Compound & Space group & Case & observed & Functional & Calculated energy band gap [eV] \\
\hline
FeNb3Rh2 & P4/mmm, no. 123 & - & - & r2SCAN meta-GGA & 0.00 \\
As2BiH3Sr3Zn3 & R3, no. 146 & under 2.5 GPa pressure & - & r2SCAN meta-GGA & 1.55 \\
cesium hexafluoroaurate & R-3m, no. 166 & (0001)-plane biaxial strain: +1%, cell clamped out of plane & - & PBE0-1/3+SOC & 6.47 \\
N4Sc2SnZn & I-4, no. 82 & at the lattice parameters of ZnAl2SnN4 & - & SCAN0 & 4.80 \\
B2CTa6Zr3 & C2/m, no. 12 & - & - & DFT (PBEsol) & 0.00 \\
Ca2LaO6Ta & R-3, no. 148 & (0001)-plane biaxial strain: +1.6%, cell clamped out of plane & - & DFT (PBEsol) & 3.66 \\
NaRhF6 & R-3 & -0.8% biaxial strain in the (0001) plane & - & MS0 & 0.00 \\
SrZn2 & I41/amd & - & - & HSE06 hybrid DFT & 0.00 \\
ordered MoS0.25Te1.75 & P3m1, no. 156 & -1% strain applied along the [0001] axis & - & DFT-LDA & 0.00 \\
RhTa & P4/mmm, no. 123 & - & RhTa (phase not stated): band gap 0 eV (a metal, no gap) & BEEF-vdW & 0.00 \\
rock-salt BaO & Fm-3m & -0.5% biaxial strain in the (001) plane & unstrained BaO (Fm-3m): band gap 4.2 eV (single crystal) & HSE06 hybrid DFT & 3.23 \\
LiNaSe & R-3m, no. 166 & - & - & mTASK & 6.34 \\
ClS2ScSr & C2/m, no. 12 & - & - & DD-r2SCANH & 3.79 \\
Al3As2Bi & Imm2 & - & - & HSE06 hybrid DFT & 1.30 \\
lutetium sulfide & Fddd, no. 70 & - & Lu2S3 (R-3c): band gap 3.2 eV & HSE06 hybrid DFT & 2.47 \\
CdSiSr2 & Amm2, no. 38 & - & - & DFT-LDA & 0.00 \\